As measured, unstrained Fe2O3 (α, R-3c) has an ordered moment of 4.9 μB (for Fe, 4.2 K). At the DFT (r2SCAN) level, alpha-iron(III) oxide (+1.12% [11-20]/[0001] shear strain) shows a largest local spin magnetic moment μ_spin of 4.183 Bohr magnetons, an E_strained − E_unstrained of 0.366 meV per atom and a τ of 0.918 GPa.
According to hybrid DFT (HSE06), Na2YLaTe4 (P2/m) has a V/N of 33.2 Å3/atom.
According to hybrid DFT (HSE06), YGaH6 (Fm-3m) has a Poisson's ratio (Voigt–Reuss–Hill average) of 0.299, a longitudinal sound speed in the polycrystalline material of 5.608 km/s, a shear sound speed (polycrystalline) of 3.003 km/s and a Debye temperature ΘD from the average sound velocity of 412.2 K.
According to DFT-PBEsol, Ca4Mn3Zn (Pmm2) (under 4.5 GPa pressure) has a V/N of 22.1 Å3/atom.
At the DFT-PBEsol level, TiNbSn2As2 (P4mm) shows a heat of formation of -0.25 eV atom⁻¹.
When TiIr3 (Pm-3m) at ambient pressure is measured, the volume is 14.36 Å³/atom (diffraction). At the TPSS level, L12 TiIr3 (Pm-3m) (under 8 GPa pressure) shows a V/N of 14.0 Å3/atom.
At the hybrid DFT (HSE06) level, Au2CdGeS4 (I-42m) (at the lattice parameters of Ag2CdGeS4) shows a calculated Eg of 0.60 eV.
At the DFT (r2SCAN) level, FeBiO4 (I41/a) shows a calculated Eg of 0.00 eV.